rhombohedral hafnium beryllium carbide Hf₂BeC₂ in R3m by r²SCAN -> resistivity at 300 K of a square wire 8 nm wide in r2SCAN 46.4 μΩ cm
triclinic ordered Ta₁.₅Nb₀.₅O₃(010) surface in P-1 by r²SCAN -> surface energy 1.0 J/m²
anatase (TiO₂) by DD-r2SCANH -> excess of the least direct gap over the band gap by DD-r2SCANH 0.35 eV
rhombohedral indium sulfide In₂S₃ in R-3c by a learned potential, on a structure that the potential relaxed and DFT didn't -> volume by a learned potential, on a structure that it relaxed and DFT didn't 21.60 Å³ per atom, formation energy by a learned potential, on a structure that it relaxed and DFT didn't -0.734 eV per atom, energy above rivals by a learned potential, on a structure that it relaxed and DFT didn't 17 meV per atom; vs expt.: volume 21.83 Å³/atom (diffraction); In2S3 (I41/amd): formation enthalpy -356 kJ/mol
rhombohedral ordered LuInTe₁.₅Se₀.₅ in R3m, temperature: 1200 by PET-MAD, by classical dynamics at 300 K -> linear thermal expansion at 300 K in dynamics under a universal potential 24.0 10⁻⁶/K
trigonal chromium niobium vanadium oxide CrNbVO₆ in P312, wavelength: 193 by HSE06 with independent particles -> absorption coefficient at 193 nm on HSE06's bands 87.20 per μm, electronic permittivity by independent particles on HSE06's bands 5.87
trigonal aluminum nitride AlN in P3m1, non-spin-polarized by r²SCAN -> volume 10 Å³ per atom; vs expt.: AlN (P63mc): volume 10.43 Å³/atom (diffraction)
rhombohedral potassium molybdenum fluoride KMoF₇(3-2-12) surface in R3 by r2SCAN+rVV10 -> surface energy 0.3 J/m²
orthorhombic Rb₄Sr₃Bi(CO₃)₄SF₃ in Pmm2 by rev-vdW-DF2 -> magnetic moment 0.0 μB per atom
S in P3221 by r²SCAN -> distance of the first peak above the first inflection 0.5 eV
monoclinic potassium thallium copper oxide KTl₃Cu₄O₄ in C2, temperature: 300, bands: hse06, carriers: holes, doping: 19 by perturbation theory (r2SCAN+U) -> electronic permittivity, as AMSET was given it 6.2
monoclinic AgGa₂Ge₂As₅ in C2, temperature: 300, grain: 50 by r²SCAN (remark: without scattering by electrons; metallic, and in good metals electrons carry most of the heat; the lattice part leaves out scattering by electrons, so may be too high) -> lattice thermal conductivity in its best direction at 300 K by the Boltzmann equation in r2SCAN 7.94 W/(m K), mean lattice thermal conductivity with one isotope of each element at 300 K by the Boltzmann equation in r2SCAN 7.77 W/(m K), lattice thermal conductivity along a at 300 K by the Boltzmann equation in r2SCAN 7.67 W/(m K), lattice thermal conductivity along b at 300 K by the Boltzmann equation in r2SCAN 7.55 W/(m K), lattice thermal conductivity along c at 300 K by the Boltzmann equation in r2SCAN 7.89 W/(m K)
tetragonal yttrium chromium oxide Y₂Cr₂O₇ in I4₁/a by HSE (remark: without spin-orbit coupling) -> complexity factor of the holes in HSE06 2.6, hole mass in HSE06, in the lightest direction 3.60 mₑ, hole mass in HSE06, in the heaviest direction 5.89 mₑ, least vertical distance from the holes' band to the next, near its edge, in HSE06 0.00 eV
hexagonal intermetallic GdFeNi₄(21-31) surface in P6/mmm by r²SCAN -> surface energy 2.1 J/m²
cubic zirconium rhodium arsenide ZrRhAs in F-43m by GGA-PBEsol -> magnetic moment 0.0 μB per atom
monoclinic molybdenum rhodium silicide MoRhSi₂ in P2₁ by r²SCAN -> density 7.71 g/cm³, energy above competing phases 113 meV/atom, cohesive energy 5.61 eV/atom, states at Fermi level 0.66 per eV per atom
tetragonal cadmium phosphide CdP₂ in I4₁22, carriers: holes, per-atom: 0.1 by r²SCAN -> superconducting temperature with 0.1 holes per atom in r2SCAN 5.3 K, superconducting temperature by anisotropic theory with 0.1 holes per atom in r2SCAN 6.0 K, electron-phonon coupling λ with 0.1 holes per atom in r2SCAN 0.73, logarithmic mean energy of the phonons that couple with 0.1 holes per atom in r2SCAN 13.3 meV
trigonal intermetallic MgCu₆Zn₅ in P-3m1 by r²SCAN -> resistivity at 300 K of a square wire 8 nm wide in r2SCAN 13.7 μΩ cm
orthorhombic magnesium lead nitride Mg₂PbN in Cmcm by r2SCAN, from the Fermi surface -> mean plasma frequency 4.71 eV
hexagonal intermetallic Nd₅Bi₃(10-12) surface in P6₃/mcm by r2SCAN+rVV10 -> surface energy 1.0 J/m²
MgAl3SiP5 in C222 by r2SCAN+rVV10 -> formation energy -0.6 eV per atom
orthorhombic calcium copper oxide Ca₂CuO₃ in Immm by r2SCAN+U -> magnetic moment 0.0 μB per atom
tetragonal ordered Na₀.₁₂₅Li₀.₈₇₅Mg₀.₅Cd₀.₅Bi in I-4m2 by Meep, on r2SCAN+rVV10 with the gap of HSE06 -> wire-grid extinction ratio at 365 nm 56.4 dB, wire-grid transmittance at 365 nm 57 %
tetragonal strontium tantalum vanadium oxide Sr₄Ta₃VO₁₂(001) surface in P4/mnc by r²SCAN -> surface energy 1.2 J/m²